At the DFT-HSE06 level, Ag2CdSiSe4 (I-42m) shows a CBM effective mass of 0.14 m_e.
According to PBEsol+DMFT, Zr3V2Se10 (C2/m) has a computed Eg of 0.00 eV.
According to SG4, LiAg2TaSe4 (I-4) (remark: doubtful) has a CBM effective mass of 0.79 m_e.
At the DFT-PBEsol level, CrNi3 (Pmmm) (+0.5% biaxial strain in the (001) plane) shows a distance from nickel to the furthest atom in its first coordination sphere of 2.475 angstrom and a lattice strain Δd/d0 of the (001) planes of -0.400 %.
At the DFT (LDA) level, Nb2W2CN2 (C2) (Imm2 order) shows a DOS within ~0.4 eV of EF of 0.387 states/eV per atom.
According to SevenNet-0+D3(BJ) (machine-learned potential), CdSnCl6 (R-3) (remark: without LO-TO splitting) has a highest Γ-point phonon frequency of 316 1/cm.
According to DFT-HSE06, Mn2Al3Ga3 (C222) (+2.4% biaxial strain in the (001) plane) (remark: doubtful) has an average volume per atom of 16.7 Å3/atom.
At the MN15-L level, Cr2NbWN4 (P3m1) (+1.6% biaxial strain in the (0001) plane, other dimensions held) shows a DOS within ~0.2 eV of EF of 0.364 states/eV per atom.
At the DFT (LDA) level, ZrSn2S6 (P-31m) shows a computed lowest direct bandgap of 0.587 eV.
At the DFT-r2SCAN level, ScAgTiSe4 (Imma) shows a heat of formation of -1.28 eV per atom.
According to DFT-r2SCAN, AuInS2 (P42/m) (+1% biaxial strain in the (001) plane, other dimensions held) (remark: doubtful: it relaxed to a cell whose proportions differ from the given one's by over 8%) has a directionally averaged hole effective mass (harmonic mean) of 2.053 m_e, an elastic strain energy of 0.146 meV atom⁻¹ and an average in-plane normal stress (+ tensile, − compressive) of 0.136 GPa.
At the DFT-HSE06 level, Zn2InSb2 (Fmm2) (remark: doubtful: it includes the strain energy of another functional's geometry) shows a relative total energy (P-3m1 phase taken as zero) of 50.61 meV atom⁻¹.
At the DFT-PBEsol level, Zn2CdTe3 (Cmc21) shows a directionally averaged hole effective mass (harmonic mean) of 0.204 m_e, a Hill-averaged shear modulus GH of 19.69 GPa, a VRH-averaged elastic modulus E of 51.83 GPa, an isotropic Poisson ratio (VRH) of 0.316 and an isotropic aggregate VP of 3.548 km s⁻¹.
According to DFT-HSE06, PdPtSi (P4/nmm) has a DOS within ~0.2 eV of EF of 0.206 states/eV per atom.
At the DFT-PBEsol level, double perovskite La2ZnIrO6 (at 5 GPa) shows a DOS within ~0.4 eV of EF of 0.528 states/eV per atom, a spin polarization near the Fermi level of -28.29 % and a highest spin moment of any atom of 0.505 Bohr magnetons. In experiments on La2ZnIrO6 (monoclinic double perovskite, P21/c) at ambient pressure, the ordered moment is 0.87 μB (for Ir, 1.8 K, neutron powder diffraction).
At the DFT-PBEsol level, In3AlN2As2 (Pmm2) shows a DOS within ~0.2 eV of EF of 0.209 states/eV per atom.